We ran vdW-DF on rock salt zirconium(III) nitride (Fm-3m) and found that its formation energy from the elements is -1.96 eV atom⁻¹. In the lab, it shows a formation enthalpy of -365.3 kJ/mol (fcc metal lattice, 298 K).
We ran PBE on ZnMgSe2 (R3m) and found that its hole conductivity effective mass (directional harmonic mean) is 0.323 mₑ.
When cubic Laves phase Cu2Mg is calculated with PBEsol, the density of states within about 0.2 eV of the Fermi energy is 0.416 states/eV per atom, the polarization-averaged intraband plasma energy is 7.500 eV and the ⟨ρλ⟩ (orientational average) is 8.059 10⁻¹⁶ Ω m².
When Zn3NSb (Pm-3m) is calculated with PET-OMAD-S (machine-learned potential), the softest optical mode frequency at q = 0 (negative if unstable) is -53.94 cm^-1.
We ran PBEsol on YGa2 (P6/mmm) (+1.2% biaxial strain in the (0001) plane) and found that its strain perpendicular to the (0001) plane is -1.172 %.
When NiAs-type SnIr ((0001) plane strained biaxially by +0.8%) is calculated with optB88-vdW, the cell volume per atom is 20.7 A^3/atom. Measurements on unstrained SnIr (P63/mmc) find a volume of 19.05 Å³/atom (diffraction).
When Na4ICl3 (Pm-3m) is calculated with PET-OMAD-S (machine-learned potential), the formation energy from the elements is -1.67 eV atom⁻¹.
We ran LDA on TiSiC2 (P-4m2) and found that its softest optical mode frequency at q = 0 (negative if unstable) is 265.9 cm^-1.
When B2AsBi (P-4m2) is calculated with PBEsol, the Hill-averaged shear modulus G_H is 86.77 GPa, the modulus of elasticity (Hill average) is 204.6 GPa, the elastic constant C11 is 237.0 GPa, the elastic constant C12 is 20.61 GPa and the elastic constant C13 is 60.07 GPa.
We ran HSE06 on PbSn3Te4 (Pm-3m) (remark: doubtful: it includes the strain energy of another functional's geometry) and found that its mixing energy relative to PbTe and SnTe in the Fm-3m structure is 6.618 meV atom⁻¹.
When L12 AlZr3 (under an applied pressure of 4 GPa) is calculated with PBEsol, the unit cell dimension a is 4.279 Å, the volumetric mass density is 6.372 g cm⁻³, the average nearest-neighbor distance ⟨d_NN⟩ is 3.026 Å, the minimum first-shell distance around Zr is 3.026 Å, the longest center-to-vertex distance in the Zr coordination polyhedron is 3.026 Å and the ΔV/V is -3.439 %. Experimentally, AlZr3 (L1_2, Pm-3m) at ambient pressure has a = 4.381 Å. Experimentally, AlZr3 (Pm-3m) at ambient pressure has a density of 5.971 g/cm³ (X-ray density).
When AuGa2 (Fm-3m) is calculated with PBE, the formation energy from the elements is -0.25 eV atom⁻¹.
When sodium antimony hexafluoride (NaSbF6) (Fm-3m) (under an applied pressure of 1.5 GPa) is calculated with PBEsol, the softest optical mode frequency at q = 0 (negative if unstable) is -51.41 cm^-1.
When zinc blende cadmium(II) selenide ((001) plane strained biaxially by +2.4%) is calculated with PBEsol, the cell volume per atom is 28.5 A^3/atom. When unstrained CdSe (P63mc) is measured, the volume is 28.05 Å³/atom (diffraction).
We ran PBE on MoTiN2 (Imm2) ((001) plane strained biaxially by -0.8%) and found that its cell volume per atom is 9.8 A^3/atom.
When Al5Co (P2/m) is calculated with PBEsol, the softest optical mode frequency at q = 0 (negative if unstable) is 106.2 cm^-1, the electron-phonon coupling constant λ is 0.300 and the electronic mean free path at T = 300 K is 13.70 nm.